Task: estimate the PBEsol result for Ta₂YLaO₈ (C2, No. 5) (under biaxial strain of -2.4% in the (100) plane).
Answer: strain energy Es 13.78 meV per atom and avg. in-plane stress (+ = tension) -7.160 GPa

Q: What does PBE+D3(BJ) give for GeS₂ (P4₂/nmc, No. 137)?
A: The lowest optical phonon frequency at Γ (imaginary shown as negative) is 47.41 1/cm.

Q: What does PBEsol+D3(BJ) give for wurtzite GaN (P63mc)?
A: The lowest optical phonon frequency at Γ (imaginary shown as negative) is 128.2 1/cm.

Task: estimate the PBE result for NiPtFeMn (Pmmm, No. 47).
Answer: lowest optical phonon frequency at Γ (imaginary shown as negative) 127.8 1/cm

Q: What does PBE give for BiInNi₃ (P6̄m2, No. 187)?
A: The computed band-gap energy is 0.00 eV.

Q: What does MACE-MPA-0 (machine-learned potential) give for Hg₂Th (P6₃/mmc, No. 194) (remark: doubtful: it relaxed to a cell whose proportions differ from the given one's by over 8%)?
A: The incompressibility is 76 GPa.

Task: estimate the HSE06 result for 1T-HfS₂ (P3̄m1, No. 164) (+1.12% [11̄00]/[112̄0] shear strain).
Answer: computed band-gap energy 1.63 eV
As measured, unstrained HfS2 (P-3m1) has a band gap of 1.96 eV.

Task: estimate the PBEsol result for δ-NbN.
Answer: incompressibility 338 GPa
As measured, it has a bulk modulus of 319 GPa (on a polycrystal).